Simulation summary

Ag2PdO2 (#71) | r2SCAN+rVV10 | atomic volume: 13.3 Å³ per atom; vs expt.: volume 13.56 Å³/atom (diffraction)
RbNaPd4P4 (Pmc21) | r²SCAN | atomic volume: 21.8 Å³ per atom
TlZn26S26F (#1) | r²SCAN | atomic volume: 19.7 Å³ per atom
Ca3Sn4S7 (#44) | r2SCAN+rVV10 | atomic volume: 23.7 Å³ per atom
W4TcP5 (#8) | GGA-PBEsol | atomic volume: 14.1 Å³ per atom
BiCd2O2(PO4) (#9) | r²SCAN | atomic volume: 13.9 Å³ per atom
KIr2SiB (I4mm) | r²SCAN | atomic volume: 19.7 Å³ per atom
HfN (P63/mmc) | GGA-PBEsol | atomic volume: 11.4 Å³ per atom; vs expt.: HfN (Fm-3m): volume 11.53 Å³/atom (diffraction)
Li3InO3 (#162) | r²SCAN | atomic volume: 10.0 Å³ per atom; vs expt.: Li3InO3 (P-3c1): volume 9.91 Å³/atom (diffraction)
NiFe2As2Te4 (#14), without spin polarization | r2SCAN+rVV10 | atomic volume: 19.3 Å³ per atom
AuZr5N3 (#123) | GGA-PBE | atomic volume: 15.2 Å³ per atom
GaAlSeS2 (#164) | optB86b-vdW | atomic volume: 21.2 Å³ per atom
NaCuO2 (C2/m) | r2SCAN+rVV10 | atomic volume: 11.1 Å³ per atom; vs expt.: volume 11.45 Å³/atom (diffraction)
LiNbO3-type magnesium titanium trioxide (#161) | r²SCAN | atomic volume: 10.2 Å³ per atom; vs expt.: MgTiO3 (R-3): volume 10.25 Å³/atom (diffraction)
LiSr2Cu3Se4 (Pmn21) | r2SCAN+rVV10 | atomic volume: 20.3 Å³ per atom
ThCuAsO (#129) | r²SCAN | atomic volume: 16.6 Å³ per atom